Calculated properties

HSE06 predicts that Ag substituting for Ti in TiO2-II (space group Pbcn) (1 in 8) has a calculated widest gap near the Fermi level of 1.843 eV, a calculated gap between filled and empty levels of 1.046 eV, a net spin moment of the cell of 1 μB and a largest spin moment on one atom of 0.359 μB. When TiO2 (Pbcn) is measured, the optical gap is 3.18 eV (nanostructure, roughly, taken as an indirect gap, at an unstated temperature, by EELS and diffuse reflectance, on a nanocrystalline powder).
r²SCAN predicts that VGe2 (space group P6222) has an elastic constant C33 of 369.4 GPa, an elastic constant C44 of 111.6 GPa, a Poisson's ratio (Hill average) of 0.192, a longitudinal speed of sound in a polycrystal of 6.307 km/s, a transverse speed of sound in a polycrystal of 3.893 km/s and an elastic Debye temperature of 525.3 K.